First-principles data

* Li3GdSb2 [No. 164]: r2SCAN ΔHf -0.96 eV atom⁻¹
* SrNi(CN)4 [No. 12]: r2SCAN ΔHf -0.15 eV atom⁻¹
* Fr4TlBr5 [No. 166]: r2SCAN+rVV10 ΔHf -1.73 eV atom⁻¹
* WTe2O7 [No. 31]: r2SCAN+D4 ΔHf -1.53 eV atom⁻¹
* Cs2KScF6 [Fm-3m]: r2SCAN ΔHf -3.60 eV atom⁻¹
* LaMgCo4 [No. 216]: PBE ΔHf -0.01 eV atom⁻¹
* VNi2Ru [No. 123]: r2SCAN ΔHf -0.21 eV atom⁻¹
* BaZn [Cmcm]: r2SCAN ΔHf -0.18 eV atom⁻¹
* CsKSn2I6 [No. 8]: r2SCAN+rVV10 ΔHf -1.00 eV atom⁻¹
* (H3O)2Ca(SO4)2 [C2]: r2SCAN+rVV10 ΔHf -1.50 eV atom⁻¹
* molybdenum monoboride [No. 62]: r2SCAN ΔHf -0.50 eV atom⁻¹ [lab value: MoB (I41/amd): formation enthalpy -103.9 kJ/mol (powder, 298 K)]
* LiScTe2 [P-3m1]: r2SCAN+rVV10 ΔHf -1.40 eV atom⁻¹
* MgAu6Sb [No. 225]: r2SCAN+rVV10 ΔHf -0.09 eV atom⁻¹
* KCoO2 [No. 129]: r2SCAN ΔHf -1.46 eV atom⁻¹
* Na2AgSb [No. 216]: r2SCAN+rVV10 ΔHf -0.37 eV atom⁻¹
* PbSnS2 [P21/m]: r2SCAN+rVV10 ΔHf -0.59 eV atom⁻¹